Calculated properties

Within r²SCAN, the neutral point defect V_Ge (next to 1 Ge and 3 Si) in ordered Ge0.75Si0.25 in P-6m2 (periodic cell with 32 atoms) is found to have a calculated energy of the lowest unoccupied state relative to the highest occupied state of 0.000 eV.
Within PET-MAD-S 1.6 (machine-learned potential), ordered AlP0.2As0.6Sb0.2 in R3m (remark: without LO-TO splitting) is found to have an ω_max(Γ) of 434 cm^-1.
Within r²SCAN, the (110) surface of B2 NiAl in Pm-3m (8.1 Å film) is found to have a work function of 4.8 eV. Experimentally, the (110) surface of NiAl (Pm-3m) has a work function of 4.8 eV (single crystal, (110) face).
ordered BaI1.75Cl0.25 in Pm was studied in LDA, where its total (electronic + ionic) dielectric constant equals 10.